## LiFeZr2O6 (R3)
hybrid DFT (HSE06) results
remark: doubtful: the result may have an error that comes from the set-up or the analysis
mean distance from the Zr site to its first shell of neighbours: 2.074 Å

## CaPdAuGa (R3m)
DFT-PBEsol results
formation energy: -0.63 eV/atom

## Pb3Sn2S2Se3 (R3m)
hybrid DFT (HSE06) results
calculated band gap: 0.35 eV

## CaZnSi2N4 (I-4)
DFT-PBEsol results
shear modulus (Hill average): 74.28 GPa
Young's modulus (Hill average): 193.1 GPa
elastic constant C11: 313.9 GPa
elastic constant C12: 100.0 GPa
elastic constant C13: 142.9 GPa

## YLuH4 (P4/nmm), 2 + 2 superlattice
WC results
density of states within about 0.4 eV of the Fermi level: 0.205 states/eV per atom

## wurtzite cadmium oxide
DFT (r2SCAN) results
volume: 16.5 Å³/atom
observed: CdO (Fm-3m): volume = 12.94 Å³/atom (diffraction)

## Cr2CP2 (R-3m)
vdW-DF3-opt2 results
volume: 10.9 Å³/atom

## SnGeSi (C2/m)
PET-OMat-S (machine-learned potential) results
volume: 26.2 Å³/atom